DFT results

## lithium iron arsenide (LiFeAs) (P4/nmm), (100)-oriented surface, film thickness 7.6 Å
DFT-PBE results
E_vac − E_F: 4.12 eV

## iron diantimonide (FeSb2) (Pnnm), (010)-oriented surface, film thickness 9.6 Å
DFT-r2SCAN results
remark: doubtful
E_vac − E_F: 4.83 eV

## MgO2Pb(100) slab (P4/nmm), film thickness 4.8 Å
DFT-PBE results
surface energy per unit area: 1.04 J/m2

## AlAs2Ga2P(11-20) slab (P3m1), film thickness 6.0 Å
DFT-r2SCAN results
valence band maximum below the vacuum level: 5.53 eV

## GaIn5N6 (P31m)
DFT-r2SCAN results
unit-cell parameter a: 6.044 Å
c-axis lattice parameter: 5.633 Å

## AlCInTe (R3m), neutral In self-interstitial (In_i), 28-atom supercell, elemental reference states
PET-OMat-S (machine-learned potential) results
E_form: 2.30 eV

## boron nitride (BN), ultrathin sheet
DFT-PBEsol results
theoretical largest spacing between adjacent energy levels near the Fermi level: 4.649 eV
theoretical HOMO-LUMO energy gap ΔE_HL: 4.649 eV

## full-Heusler Co2GaMn
DFT-PBEsol results
net spin moment: 1.02 μB/atom
measured: saturation moment per atom 1.012 μB (L21 full Heusler (Cu2MnAl type), magnetometry)

## GaAlN2 (P3m1), neutral Ga vacancy, 36-atom cell, from the pure elements
DFT-PBE results
E_form: 7.24 eV

## MgZnO2 (Cm)
DFT-r2SCAN results
unit-cell parameter a: 5.636 Å
b-axis lattice constant: 9.759 Å
c-axis lattice parameter: 5.162 Å

## ordered Sn0.0625Ge0.9375 (P3m1), Ge-site Sb (Sb_Ge) (site 5 of 15), 1/45 substitution
DFT-PBEsol results
energy of substitution: 0.71 eV

## SiGe5N8 (Pm)
GLLB-SC results
theoretical largest spacing between adjacent energy levels near the Fermi level: 3.789 eV
theoretical HOMO-LUMO energy gap ΔE_HL: 3.789 eV

## ordered Si1.5Ge1.5N4 (R3), neutral N vacancy (V_N) (next to 3 Ge), calculated in a cell of 28 atoms
DFT-HSE06 results
remark: doubtful
theoretical largest spacing between adjacent energy levels near the Fermi level: 1.851 eV

## Co2Rh(010) slab (Immm), film thickness 7.2 Å
DFT-PBEsol results
net spin moment: 1.53 μB/atom

## ordered PbTe0.25Se0.75 (C2/m)
MACE-MPA-0 (machine-learned potential) results
volume per atom: 31.5 A^3/atom

## silicon-III(001) slab, hydrogen-terminated film, 13.3 Å thick
DFT-PBE results
surface formation energy with respect to the bulk and H2 molecules: 0.073 J/m2

## O7Sc2Ti2 (C2/m), Sc-site Mg (Mg_Sc), 25% Mg-doped
DFT-r2SCAN results
unit-cell parameter a: 6.358 Å
b-axis lattice constant: 8.876 Å
c-axis lattice parameter: 5.177 Å
doped-site bond distance d_avg, averaged over the 6 nearest neighbours: 2.139 Å
per-atom volume change ΔV/V_0: -0.706 %

## InAlO3 (R3c)
SevenNet-l3i5 (machine-learned potential) results
volume per atom: 10.6 A^3/atom

## Mn2PdNi (P4/mmm)
vdW-DF-C09 results
net spin moment: 2.16 μB/atom

## CGeSi2(11-20) slab (P3m1), film thickness 6.8 Å
DFT-PBEsol results
EA: 4.40 eV

## Ge2Sn3SiN8 (C2)
SevenNet-l3i5 (machine-learned potential) results
isotropic aggregate V_S: 3.203 km/s
elastic Debye temperature θ_D: 451.5 K

## ordered In0.5Ga0.5N(11-20) slab (R3m), film thickness 10.2 Å
HSE06@PBE results
theoretical smallest direct gap: 1.442 eV
measured: In0.5Ga0.5N (alloy, wurtzite, P63mc): band gap 1.75 eV (film, 295 K, optical absorption)

## SnGe (Pmma), (001) surface, 18.5 Å film, hydrogen-capped
r2SCAN+SOC results
E_vac − E_F: 4.43 eV

## ordered Hf0.25Zr0.5Ti0.25O2 (I-42m)
DFT-PBEsol results
ε_∞ (isotropic average): 5.681
long-wavelength refractive index n_∞ averaged over polarisation directions: 2.384
optical birefringence (extraordinary minus ordinary): -0.148

## zinc blende Si0.5Sn0.5
DFT-PBE results
polycrystalline longitudinal sound velocity: 4.904 km/s
isotropic aggregate V_S: 2.920 km/s
elastic Debye temperature θ_D: 317.2 K

## ruthenium metal (Ru), (10-10)-oriented surface, film thickness 11.6 Å
DFT-PBE results
E_vac − E_F: 4.81 eV
measured: work function 4.6 eV (single crystal, (10-10) face, recommended from several methods)

## ordered PtGe0.5Si0.5(100) slab (Pmn21), film thickness 7.3 Å
PET-OMat-S (machine-learned potential) results
surface energy per unit area: 1.18 J/m2

## Co3Pd2(110) slab (I4/mmm), film thickness 3.7 Å
DFT-PBE results
remark: doubtful: it includes the strain energy of another functional's geometry
surface energy per unit area: 1.99 J/m2

## Mo2W5(110) slab (C2/m), film thickness 8.6 Å
DFT-PBEsol results
DOS near E_F (about ±0.2 eV): 0.843 states/eV per atom

## ordered Ga0.75Al0.25As (Pm)
DFT-r2SCAN results
theoretical largest spacing between adjacent energy levels near the Fermi level: 0.872 eV
theoretical HOMO-LUMO energy gap ΔE_HL: 0.872 eV
measured: Ga0.75Al0.25As (alloy, F-43m): band gap 1.81 eV (film, 300 K, direct, reflectivity)

## HfO5Y2(001) slab (Cmcm), film thickness 16.3 Å
HSE06@PBE results
valence band maximum below the vacuum level: 5.60 eV

## CdPbSSe (R3m), neutral O in an interstitial position (O_i), calculated in a cell of 28 atoms
rVV10 results
maximum atomic displacement in the host lattice: 0.647 Å